DFT results

With DFT-LDA, we obtain for the (110) SC16 GaAs surface (7.3 Å thick) an average nearest-neighbor distance of 2.439 Å, a distance between the top and bottom atomic planes of the slab of 7.011 Å and a minimum atomic pair distance r_min of 2.381 Å.
With GGA-PBEsol, we obtain for a neutral H interstitial defect in delta-HfN (N-rich environment, 32 atoms per supercell) an E_form of 1.39 eV.
Calculations on a neutral Ca monovacancy in Li₂CaSiO₄ (I4̄2m) (supercell size: 32 atoms, reference: pure elements) with SevenNet-l3i5+D3(BJ) (machine-learned potential) yield an E_form of 9.36 eV.
Calculations on a neutral C monovacancy in LaB₄C₂ (Amm2) (supercell size: 28 atoms, reference: pure elements) with vdW-DF-C09 (remark: doubtful: it includes the strain energy of another functional's geometry) yield an E_form of -0.06 eV.
Calculations on intermetallic VAuZn₂ (P4/mmm) with PW91 yield a mean density of states in a window of roughly ±0.2 eV centred on EF of 0.587 states/eV per atom and an avg. Fermi velocity vF of 4.078 10⁵ m/s.
With WC, we obtain for the (100) surface of GaAl2P3 (Imm2) (3.9 Å film) a valence band maximum below the vacuum level of 5.91 eV.
Calculations on ordered Sn₀.₂₅Si₀.₇₅ (C2/m) with GGA-PBEsol yield a calculated electronic band gap of 0.21 eV.
With DFT-LDA, we obtain for an O substitutional on N (site 2 of 4) in titanium molybdenum nitride (TiMoN₂) (P3m1) (25% O doping) (remark: doubtful) a total spin moment ms of the cell of 0.000 μB.
Calculations on the (101) surface plane of rubidium indium telluride (RbInTe₂) (I4/mcm) (5.6 Å thick) with r²SCAN yield a valence band maximum below the vacuum level of 4.70 eV.
Calculations on GaAl₅Sb₅As (Pm) with GGA-PBEsol yield a mean interatomic distance between antimony and its 4 nearest neighbouring atoms of 2.657 Å and a mean interatomic distance between arsenic and its 4 nearest neighbouring atoms of 2.525 Å.
With GGA-PBEsol, we obtain for a F substitutional on O (site 5 of 5) in Al₂GeSiO₇ (Cm) (14.3% F doping) a calculated largest gap near EF of 3.205 eV and a calculated energy separation between the highest filled and lowest empty states of 0.377 eV.
Calculations on Ru substituting for Ga in CuAu-ordered InGaSb2 (P-4m2) (1 in 8) with GGA-PBE yield a cell parameter a of 4.538 Å, a unit cell dimension c of 6.411 Å, a mean dopant–neighbour distance over the 4 closest atoms of 2.569 Å and a relative variation of the volume per atom of -0.739 %.
With GGA-PBEsol, we obtain for intermetallic TiAl₂ (Cmmm) a mean density of states in a window of roughly ±0.4 eV centred on EF of 0.485 states/eV per atom.
Calculations on the (112̄0) surface plane of scandium indium oxide (ScInO₃) (R3c) (8.1 Å thick) with BLYP yield a valence band maximum below the vacuum level of 6.22 eV.
Calculations on intermetallic MgIn₃ (I4/mmm) with GGA-PBE yield a calculated electronic band gap of 0.00 eV.
Calculations on the (101) alpha-TeO₂ surface (8.1 Å thick) with MACE-MPA-0 (machine-learned potential) yield a specific surface energy of 0.31 J/m^2.
Calculations on the (0001) surface of alpha-Ti (P63/mmc) (6.8 Å film) with GGA-PBE yield a calculated electronic band gap of 0.00 eV. Experiment gives bulk Ti (P63/mmc) a band gap of 0 eV (a metal, no gap).
With PET-MAD-S 1.6 (machine-learned potential), we obtain for a neutral native Mg interstitial in intermetallic Mg₂Pb (P3̄m1) (Mg-rich environment, 27 atoms per supercell) an E_form of 0.75 eV.
Calculations on SnSi3O8 (C2/m) with GGA-PBEsol yield a static relative permittivity of 13.3.
With GGA-PBE, we obtain for the (001) ordered Mg₀.₅Zn₀.₅ surface (C2/m) (9.2 Å thick) a vacuum work function of 3.69 eV.
With MS2, we obtain for a neutral Ta-on-Nb antisite in VTaNbC3 (P3m1) (24-atom cell) a mean density of states in a window of roughly ±0.4 eV centred on EF of 0.383 states/eV per atom.
With PBE+D3, we obtain for a 2D form of gallium sulfide (GaS) (R3̄m) (1 layer thick) a calculated Eg (direct) of 2.748 eV. Experimentally, GaS (3-layer polytype, R-3m) has a band gap of 2.55 eV (film, room-temperature photoluminescence).
Calculations on intermetallic Ca₃Pb (Pm3̄m) with GGA-PBEsol yield a volume of 31.2 Å^3/atom.
With DFT-LDA, we obtain for the (010) surface plane of magnesium zinc sulfide (MgZn₂S₃) (Cm) (17.2 Å thick) an EA of 3.63 eV.
With GGA-PBEsol, we obtain for the (001) surface of Sc2AlAs3 (Immm) (11.5 Å film) (remark: doubtful: it includes the strain energy of another functional's geometry) a specific surface energy of 1.21 J/m^2.
Calculations on the (100) surface of MgCd4Se2Te3 (I-4m2) (4.5 Å film) with r²SCAN yield an EA of 3.34 eV.
With GFN1-xTB (tight binding), we obtain for ordered AlAs₀.₇₅P₀.₂₅ (P4̄3m) a Hill-averaged shear modulus GH of 30.46 GPa, a VRH Young's modulus of 79.59 GPa, a maximum phonon frequency at Γ (simulation cell) of 386.3 cm^-1, an enthalpy of mixing ΔH_mix from the F4̄3m end members AlP and AlAs of -20.06 meV atom⁻¹, a Poisson's ratio from the Hill-averaged bulk and shear moduli of 0.306 and a calculated Vickers hardness (empirical relation) of 4.600 GPa.
Calculations on a 2D form of matlockite-type SrFI (1 layer thick) with PBE+D3 yield a calculated Eg (direct) of 4.659 eV.
With r²SCAN, we obtain for Pt6TaGeSi (P-6) (remark: doubtful: it includes the strain energy of another functional's geometry) a formation energy from the elements of -0.44 eV atom⁻¹.
Calculations on the (010) Ga₂Al₃P₄As surface (Cm) (3.9 Å thick) with PET-MAD-S 1.6 (machine-learned potential) yield a specific surface energy of 0.74 J/m^2.
Calculations on the (010) surface of W3MoSi8 (Cmmm) (7.9 Å film) with DFT-LDA yield a mean density of states in a window of roughly ±0.2 eV centred on EF of 0.571 states/eV per atom.
Calculations on a sheet of 3R-WS2 (R3m) (1 layer) with HSE06@PBE yield an EA of 3.41 eV.